Simulation summary

DFT (PBE) run on tetragonal Ge2N4Si (I-42d), carbon replacing nitrogen, 1 in 16 finished: net spin moment of the cell = 0.999 μB, largest spin moment on one atom = 0.360 μB
optB86b-vdW run on orthorhombic Mo3ReTe8 (Pmm2) finished: density of states within about 0.4 eV of the Fermi level = 0.239 states/eV per atom
SevenNet-0 (machine-learned potential) run on B20 MnSi (P213) finished: volume = 11.6 Å³ per atom; vs observed: volume = 11.82 Å³/atom (diffraction)
DFT (PBE) run on monoclinic ordered YTa0.5Nb0.5O4 (P2) finished: hole mass (harmonic mean over directions) = 1.804 m_e
DFT (PBEsol) run on Hf2ZrSnO8 (Pmmm) finished: static dielectric constant = 23.3
DFT (PBE) run on orthorhombic ordered Sc0.5In0.5N (Pmmn) finished: electron effective mass = 0.93 electron masses
DFT (PBEsol) run on monoclinic Al6As2PSb3 (Pm) finished: computed widest gap near the Fermi level = 0.527 eV, computed gap between filled and empty levels = 0.527 eV
GFN1-xTB (tight binding) run on SnSi4Ge5 (Cm), neutral Si vacancy (site 2 of 4), 30-atom cell finished: computed gap between filled and empty levels = 0.000 eV